At the r²SCAN+rVV10 level, La2IrI [P-3m1] shows a volume of 32.0 Å³/atom.
At the r2SCAN meta-GGA level, TlY2Te3 [No. 164] shows a volume of 32.9 Å³/atom.
In the lab, LiAuF4 (C2/c) shows a volume of 12.22 Å³/atom (diffraction). According to r²SCAN+rVV10, LiAuF4 [No. 140] has a volume of 11.9 Å³/atom.
At the r2SCAN meta-GGA level, SrCuSi [No. 198] shows a volume of 22.1 Å³/atom.
At the r²SCAN+rVV10 level, Ba2Se3S [No. 42] shows a volume of 30.2 Å³/atom.
According to r²SCAN+rVV10, Zr5RuSb2 [No. 140] has a volume of 21.5 Å³/atom.
In the lab, CdO (Fm-3m) shows a volume of 12.95 Å³/atom (diffraction). At the HSE06 hybrid DFT level, wurtzite CdO [P63mc] shows a volume of 16.3 Å³/atom.
According to r²SCAN+rVV10, CsPdBr3 [No. 71] has a volume of 36.1 Å³/atom.